Simulation summary

| Crystal | Symmetry | Case | Theory | Result | observed |
|---|---|---|---|---|---|
| Cu4OS | P-43m | - | DFT (PBEsol) | unit cell dimension a 4.541 Å; calculated density 5.361 g/cm³; mean nearest-neighbour distance 1.880 Å; shortest bond length from S to its first coordination sphere 2.096 Å; maximum distance from S to its first-shell neighbors 2.096 Å | - |
| V2NbTa5C8 | P2/m | +0.5% uniaxial strain along [100] | r2SCAN meta-GGA | unit cell dimension a 6.256 Å; lattice constant b 3.120 Å; c 8.789 Å; calculated density 11.57 g/cm³; mean nearest-neighbour distance 2.185 Å; shortest bond length from Nb to its first coordination sphere 2.206 Å | - |
| CoSiSb | Pbca | - | DFT (PBE) | unit cell dimension a 5.702 Å; lattice constant b 6.332 Å; c 11.30 Å | - |
| Na6Sn2S7 | C2/c | -0.75% biaxial strain in the (100) plane | DFT (PBE) | unit cell dimension a 9.682 Å; lattice constant b 10.76 Å; c 15.27 Å; calculated density 2.592 g/cm³; mean nearest-neighbour distance 2.588 Å; shortest bond length from Sn to its first coordination sphere 2.388 Å | Na6Sn2S7 (C2/c): a = 9.395, b = 10.719, c = 15.671 Å (structure determination, on the paper's own axes) |
| ZnCs2SeSO6 | R-3m | +0.5% biaxial strain in the (0001) plane | DFT (PBEsol) | unit cell dimension a 5.549 Å; c 41.71 Å; calculated density 4.821 g/cm³; mean nearest-neighbour distance 1.953 Å; shortest bond length from Cs to its first coordination sphere 3.090 Å; maximum distance from Cs to its first-shell neighbors 3.764 Å | - |
| TmVRh | Pnma | - | DFT (PBE) | unit cell dimension a 6.896 Å; lattice constant b 4.284 Å; c 7.591 Å | - |
| Al2Co | P-3m1 | at 4 GPa | DFT (PBEsol) | unit cell dimension a 2.723 Å; c 6.014 Å; calculated density 4.854 g/cm³; mean nearest-neighbour distance 2.412 Å | - |
| Nb2AlLiO6 | Pmm2 | at 4 GPa | r2SCAN meta-GGA | unit cell dimension a 2.947 Å; lattice constant b 9.517 Å; c 3.973 Å; calculated density 4.704 g/cm³; mean nearest-neighbour distance 1.846 Å; shortest bond length from Li to its first coordination sphere 2.163 Å | - |